Calculated properties

Measurements on CdTe (F-43m) find a volume of 34.01 Å³/atom (diffraction).
Task: estimate the PET-OMat-S (machine-learned potential) result for cadmium telluride (P4₂/mnm).
Answer: volume 38 Å³/atom

Experiment gives I6Pb5S2 (C2/m) a band gap of 1.73 eV (diffuse reflectance).
Q: What does HSE give for I₆Pb₅S₂ (C2/m)?
A: The theoretical smallest direct gap is 2.459 eV.

Task: estimate the GGA-PBEsol result for Pt4NiAl2Ru3 (Amm2).
Answer: density 14.47 g/cm³, mean distance to the nearest neighbour 2.610 Å, lattice constant a 3.882 Å, lattice constant b 3.810 Å, lattice constant c 18.56 Å and mean distance from the Ru site to its 12 nearest neighbours 2.691 Å

Measurements on unstrained B4Nb3 (Immm) find a band gap of 0 eV (metallic, no gap).
Task: estimate the LAK result for B₄Nb₃ (Immm) ((100) plane strained biaxially by +2%, remaining dimensions unchanged).
Answer: theoretical band gap 0.0 eV

Task: estimate the DFT-LDA result for AlCoPt (P6₃/mmc) (remark: doubtful: it includes the strain energy of another functional's geometry).
Answer: energy relative to the C2/m structure 74.56 meV/atom

Task: estimate the GGA-PBEsol result for InSe₂Y (C2/c) (remark: doubtful: it relaxed to a cell whose proportions differ from the given one's by over 8%).
Answer: volume 24 Å³/atom

Task: estimate the PET-MAD-S 1.6 (machine-learned potential) result for Pb₂Pd₆Sc (P6̄2m).
Answer: energy of formation -0.4 eV/atom

When ScSe (Fm-3m) is measured, the volume is 20.09 Å³/atom (diffraction).
Q: What does rev-vdW-DF2 give for scandium monoselenide (P6₃/mmc)?
A: The volume is 20 Å³/atom.

Measurements on NpCl4 (I41/amd) find a formation enthalpy of -236 kcal/mol (298 K).
Q: What does r²SCAN give for NpCl4 (I41/amd)?
A: The energy of formation is -2.1 eV/atom.

Q: What does AM05 give for AuGa₄Pd₃Sr₂ (P4̄m2)?
A: The density of states within about 0.2 eV of the Fermi level is 0.526 states/eV per atom.

Q: What does GGA-PBEsol give for Ca₂O₆SZn (R3̄)?
A: The mean electron mass is 0.59 m_e.

Experimentally, C6H8N2 (P21/c) has a volume of 9.28 Å³/atom (183 K, diffraction).
Q: What does HSE06+D3 give for C₆H₈N₂ (P2₁/c)?
A: The volume is 9 Å³/atom.

As measured, Al2GaN3 (alloy, P63mc) has a band gap of 4.87 eV (film, optical transmittance and reflectance).
Task: estimate the HSE result for Al₂GaN₃ (Imm2).
Answer: theoretical band gap 4.5 eV

Q: What does r²SCAN give for Pd₄RhSc₅ (P4/mmm) (+2% biaxial strain parallel to (100)) (remark: doubtful)?
A: The energy relative to the unstrained cell is 8.676 meV/atom.

Task: estimate the HSE result for HfCrN (P4/nmm).
Answer: theoretical band gap 0.0 eV

Q: What does GGA-PBEsol give for FePt4Ni4 (I4/mmm)?
A: The volume is 13 Å³/atom.

Q: What does HSE give for Al4BSb5 (I-4m2)?
A: The mean electron mass is 0.19 m_e.

Q: What does HSE give for MnO₄Rb₃ (I4̄2m) (P = 1 GPa)?
A: The lattice constant a is 6.742 Å, the lattice constant c is 7.224 Å, the density is 3.796 g/cm³, the mean distance to the nearest neighbour is 2.108 Å, the shortest distance from Rb to its first shell of neighbours is 2.718 Å and the longest distance from Rb to its first shell of neighbours is 2.987 Å.

Task: estimate the PET-OMAD-S (machine-learned potential) result for Ti3Ga2 (P4/mbm) (remark: without LO-TO splitting).
Answer: top optical phonon 329 cm-1

Q: What does optB88-vdW give for Pd₂Se₆Te (P3̄1m) (remark: without LO-TO splitting)?
A: The top optical phonon is 201 cm-1.

Q: What does GGA-PBEsol give for Ni₂Se₃ (R3̄)?
A: The density of states within about 0.2 eV of the Fermi level is 0.559 states/eV per atom.

Task: estimate the HISS result for C2Cl4N3P (Cmcm).
Answer: theoretical band gap 5.5 eV

Task: estimate the GGA-PBEsol result for AlGa₆NSb₆ (Imm2).
Answer: density of states within about 0.4 eV of the Fermi level 0.113 states/eV per atom

Experimentally, ZrN (phase not stated) has a band gap of 0 eV (metallic, no gap).
Task: estimate the rSCAN result for ZrN (P63/mmc).
Answer: theoretical band gap 0.0 eV

Q: What does SevenNet-l3i5 (machine-learned potential) give for Cu₂HgS₂SeSiTe (Cm)?
A: The bulk modulus is 55 GPa.

Task: estimate the GGA-PBEsol result for Co2Cu4AgMg (Pmm2).
Answer: net moment 0.3 μB/atom

Task: estimate the MACE-MPA-0 (machine-learned potential) result for Fe₃Mn₃NiPd (Cmcm).
Answer: energy of formation 0.1 eV/atom

Q: What does GGA-PBEsol give for MgNb2S4 (Pnnm)?
A: The hole mass (harmonic mean over directions) is 0.544 m_e.

Q: What does r²SCAN+D3(BJ) give for S₉Sb₂Si₃ (P6₃/m) (-2% biaxial strain parallel to (0001))?
A: The strain normal to the (0001) plane is 1.883 %.

Q: What does r²SCAN give for ordered Mg₀.₂₅Cd₀.₂₅Hg₀.₅Se (I4̄2m) (+1% biaxial strain parallel to (110))?
A: The energy relative to the unstrained cell is 1.264 meV/atom and the mean in-plane stress, positive in tension is 0.755 GPa.

Q: What does r²SCAN give for Fe₅Si (P6̄2m) ((0001) plane strained biaxially by +1%, remaining dimensions unchanged) (remark: doubtful)?
A: The energy relative to the unstrained cell is 2.377 meV/atom and the mean in-plane stress, positive in tension is 3.183 GPa.

Task: estimate the GGA-PBEsol result for Al₅Mn₂Sc (I4/mmm).
Answer: density of states within about 0.4 eV of the Fermi level 0.444 states/eV per atom, largest spin moment on one atom 2.201 μB, magnetocrystalline anisotropy (positive for an easy axis) 0.092 meV/atom, magnetocrystalline anisotropy per volume (positive for an easy axis) 0.989 MJ/m³ and orbital moment of the most magnetic element 0.022 μB